Calculated properties

Q: What does r²SCAN give for SrCd5Bi4 in P-3m1 (-0.5% axial strain in the [11-20] direction)?
A: The lattice constant a is 4.763 Å, the lattice constant c is 15.85 Å, the density is 7.953 g/cm³, the mean distance to the nearest neighbour is 3.052 Å, the shortest distance from Cd to its first shell of neighbours is 2.977 Å and the longest distance from Cd to its first shell of neighbours is 3.322 Å.

Task: estimate the r²SCAN+D3(BJ) result for ZrSe3 in Cmcm (at 4 GPa).
Answer: lattice constant a 5.294 Å, lattice constant b 18.29 Å, lattice constant c 3.697 Å, density 6.090 g/cm³, mean distance to the nearest neighbour 2.537 Å and shortest distance from Zr to its first shell of neighbours 2.713 Å

Q: What does r²SCAN give for ordered In2Se0.5S0.5 in R-3m (external pressure of 4 GPa)?
A: The lattice constant a is 3.868 Å, the lattice constant c is 67.05 Å, the density is 6.542 g/cm³, the mean distance to the nearest neighbour is 2.807 Å, the shortest distance from In to its first shell of neighbours is 2.719 Å and the longest distance from In to its first shell of neighbours is 3.119 Å.

Task: estimate the PBEsol result for Fe3Pd2Ni in Imma (+0.8% biaxial strain in the (001) plane).
Answer: lattice constant a 3.683 Å, lattice constant b 7.420 Å, lattice constant c 10.98 Å, density 9.719 g/cm³, mean distance to the nearest neighbour 2.531 Å and shortest distance from Fe to its first shell of neighbours 2.485 Å

Q: What does r²SCAN+D3(BJ) give for CaS2 (calcium disulphide) in Pna2_1?
A: The lattice constant a is 8.463 Å, the lattice constant b is 4.337 Å, the lattice constant c is 7.277 Å, the density is 2.591 g/cm³, the mean distance to the nearest neighbour is 2.346 Å and the shortest distance from Ca to another atom is 2.812 Å.

Q: What does r²SCAN+D3(BJ) give for C20H10N2 in P-1 (external pressure of 6 GPa)?
A: The lattice constant a is 3.429 Å, the lattice constant b is 11.76 Å, the lattice constant c is 12.85 Å, the density is 1.795 g/cm³, the mean distance to the nearest neighbour is 1.166 Å and the shortest distance from H to its first shell of neighbours is 1.073 Å.
When C20H10N2 (P-1) is measured, a = 3.79, b = 12.861, c = 13.503 Å (100 K, X-ray diffraction, on the paper's own axes).

Q: What does PBEsol give for MnTiF6 (manganese fluorotitanate) in Fm-3m?
A: The lattice constant a is 7.904 Å, the density is 2.917 g/cm³, the mean distance to the nearest neighbour is 1.901 Å, the shortest distance from Mn to its first shell of neighbours is 2.075 Å and the longest distance from Mn to its first shell of neighbours is 2.075 Å.
In experiments on MnTiF6 (VF3 type, R-3c), the density is 3.09 g/cm³ (powder, X-ray density).

Q: What does r²SCAN give for Sr2CaMgCu4Sb4 in C2/m (biaxially strained by -0.5% in the (001) plane)?
A: The lattice constant a is 18.14 Å, the lattice constant b is 4.427 Å, the lattice constant c is 7.742 Å, the density is 5.763 g/cm³, the mean distance to the nearest neighbour is 2.777 Å and the shortest distance from Mg to its first shell of neighbours is 2.996 Å.

Task: estimate the HSE06 result for Cd6S2Se3Te in Cm (+0.8% biaxial strain in the (001) plane).
Answer: lattice constant a 16.14 Å, lattice constant b 4.370 Å, lattice constant c 10.23 Å, density 5.271 g/cm³, mean distance to the nearest neighbour 2.617 Å and shortest distance from Se to its first shell of neighbours 2.628 Å

Task: estimate the PBEsol result for KNaPuCl6 in Cm (biaxially strained by +3% in the (001) plane).
Answer: lattice constant a 12.63 Å, lattice constant b 7.438 Å, lattice constant c 6.942 Å, density 3.206 g/cm³, mean distance to the nearest neighbour 2.648 Å and shortest distance from K to its first shell of neighbours 3.008 Å

Task: estimate the PBEsol result for Co3Pt5 in P4/mmm.
Answer: lattice constant a 2.690 Å, lattice constant c 14.89 Å, density 17.76 g/cm³ and mean distance to the nearest neighbour 2.596 Å

Q: What does r²SCAN give for Nb3In in Pm-3n?
A: The lattice constant a is 5.307 Å, the density is 8.743 g/cm³, the mean distance to the nearest neighbour is 2.732 Å, the shortest distance from In to its first shell of neighbours is 2.967 Å and the longest distance from In to its first shell of neighbours is 2.967 Å.
Experiment gives it a = 5.303 Å (A15, high-pressure synthesised).

Task: estimate the PBEsol result for MnCo2Pt8 in C2/m.
Answer: lattice constant a 13.82 Å, lattice constant b 3.840 Å, lattice constant c 6.080 Å, density 18.52 g/cm³, mean distance to the nearest neighbour 2.647 Å and β of the conventional cell 105.6 °

Q: What does r²SCAN give for TaSn2 in Fddd?
A: The lattice constant a is 5.683 Å, the lattice constant b is 9.812 Å, the lattice constant c is 19.27 Å, the density is 10.34 g/cm³ and the mean distance to the nearest neighbour is 2.884 Å.
In the lab, it shows a = 5.628, b = 9.801, c = 19.177 Å (diffraction, on the paper's own axes).

Task: estimate the r²SCAN+D3(BJ) result for WTi2S2Se4 in P3m1.
Answer: lattice constant a 3.355 Å, lattice constant c 19.55 Å, density 5.750 g/cm³, mean distance to the nearest neighbour 2.505 Å, shortest distance from W to its first shell of neighbours 2.451 Å and longest distance from W to its first shell of neighbours 2.452 Å

Task: estimate the PBEsol result for PtAgF4 in C2/m.
Answer: lattice constant a 7.169 Å, density 6.938 g/cm³, mean distance to the nearest neighbour 2.008 Å and β of the conventional cell 97.76 °